The (001) surface of Ba2AgO4 (I4/mmm) (19.3 Å film) was studied in r²SCAN+rVV10 (remark: doubtful: it includes the strain energy of another functional's geometry), where its surface energy equals 0.67 J/m².
A (10-10) slab of La2Sc (R32) (3.6 Å film) was studied in DFT-LDA, where its density of states within about 0.2 eV of the Fermi level equals 2.430 states/eV per atom.
A 2D sheet of TaWMoSe6 (Cm) (2 layers) was studied in r²SCAN+D3(BJ), where its density of states within about 0.2 eV of the Fermi level equals 0.404 states/eV per atom.
ordered In0.2Al0.2Ga0.6Sb (Cm) was studied in GW (G0W0 from r²SCAN), where its computed band gap equals 1.00 eV.
An Al_In center in Zr2InN MAX phase (1 in 8) was studied in GGA-PBEsol, where its substitution energy equals 0.13 eV.
Re substituting for Mo (site 1 of 2) in δ-MoN (P63mc) (1 in 16) was studied in r²SCAN+SOC, where its substitution energy equals 1.49 eV.
Within HSE, a B_C center (site 4 of 4) in ordered Ta0.875Nb0.125C (P2/m) (1 in 16) is found to have a substitution energy of -0.02 eV.
Within r²SCAN, Ir substituting for Al in NiAs-type AlP (P63/mmc) (1 in 24) is found to have a density of states within about 0.4 eV of the Fermi level of 0.122 states/eV per atom.
A Se_B center in Ta3B2 (P4/mbm) (1 in 12) was studied in HSEsol, where its density of states within about 0.4 eV of the Fermi level equals 0.199 states/eV per atom.
Within PET-OMat-S+D3(BJ) (machine-learned potential), P2Se3 (diphosphorus triselenide) (P2_1/c) (remark: doubtful: it relaxed to a cell whose proportions differ from the given one's by over 8%) is found to have an energy of formation of -0.02 eV per atom.
Hf2Zr2PtAu3 (I4mm) was studied in PET-OMat-S (machine-learned potential), where its transverse speed of sound in a polycrystal equals 2.093 km/s and its elastic Debye temperature equals 258.2 K.
A 2D sheet of 2H-cadmium(II) iodide (1 layer) was studied in LDA+SOC, where its electron affinity equals 4.17 eV.
L12 Pt3In was studied in AM05+SOC, where its density of states within about 0.4 eV of the Fermi level equals 0.711 states/eV per atom.
Within DFT-LDA, AlSb (aluminum antimonide) (P4_2/mnm) is found to have a computed band gap of 0.75 eV. As measured, AlSb (sphalerite, F-43m) has a band gap of 1.6 eV (298 K).
LiBa2Sr2B3N6 (Fmmm) was studied in PET-OMAD-S (machine-learned potential), where its volume equals 15.5 Å³ per atom.
Within TM, a Pd_Pt center (site 1 of 2) in Ti6Pt7Al16 (Fm-3m) (1 in 7) is found to have a density of states within about 0.4 eV of the Fermi level of 0.350 states/eV per atom.
Within GGA-PBEsol, a (11-20) slab of SrCaNF (R3m) (7.2 Å film) is found to have an ionization potential of 2.55 eV.
Within HSE, a (100) slab of Cs2AgAuCl2Br4 (I4/mmm) (7.5 Å film) is found to have a surface energy of 0.08 J/m².
A (10-10) slab of ordered YPt2In0.5Ga0.5 (P-3m1) (3.8 Å film) was studied in HSE (remark: doubtful), where its density of states within about 0.2 eV of the Fermi level equals 0.483 states/eV per atom.
Within BEEF-vdW, Ti substituting for Mo in Mo (Im-3m) (1 in 32) (remark: doubtful) is found to have a substitution energy of -0.89 eV.
Within DFT-LDA, Y2AgCu4Ga3 (P-4m2) is found to have a density of states within about 0.4 eV of the Fermi level of 0.540 states/eV per atom.
Within GGA-PBEsol, a Ni_Rh center in RhAuSn2 (P-3m1) (1 in 9) is found to have a substitution energy of 0.41 eV.
A neutral Nb_Ti center in Nb2TiMoC4 (I-4m2) (32-atom cell) was studied in r²SCAN+SOC, where its density of states within about 0.4 eV of the Fermi level equals 0.389 states/eV per atom.
Within r²SCAN, a neutral H_i center in CaCoS2O8 (C2/m) (36-atom cell) is found to have a net spin moment of the cell of 8 μB and a largest spin moment on one atom of 2.453 μB.
Within GGA-PBEsol, a Hg_In center in orthorhombic yttrium indium oxide (1 in 8) is found to have a computed widest gap near the Fermi level of 1.675 eV and a computed gap between filled and empty levels of 0.105 eV. When undoped YInO3 (P63cm) is measured, the band gap is 3.8 eV (powder, diffuse reflectance edge).
Within HSE, a Sb_Te center (site 3 of 3) in HfSnS2Te2 (Cm) (1 in 12) (remark: doubtful: it includes the strain energy of another functional's geometry) is found to have a substitution energy of 0.80 eV.
The (001) surface of beta-BiFeO3 (Pnma) (8.1 Å film) was studied in r²SCAN (remark: not the ground state), where its net moment equals 1.00 μB per atom.
A Hg_Al center in BiAlO3 (P4mm) (1 in 8) was studied in GAM (remark: doubtful: it includes the strain energy of another functional's geometry), where its substitution energy equals 7.13 eV.
A neutral Vac_O center (site 5 of 5) in K2N2O5 (P1) (54-atom cell) was studied in r²SCAN, where its net spin moment of the cell equals 2 μB.
Within HSE, Ti2Mo4Si5 (C2/c) is found to have a density of states within about 0.4 eV of the Fermi level of 0.399 states/eV per atom.
Within HSE, a (010) slab of CsHg2GaSe4 (I222) (12.4 Å film) is found to have a computed smallest direct gap of 2.606 eV.
A neutral Vac_Ba center in Ba2IrAgN (P4/mmm) (30-atom cell) was studied in HSE, where its density of states within about 0.4 eV of the Fermi level equals 0.337 states/eV per atom.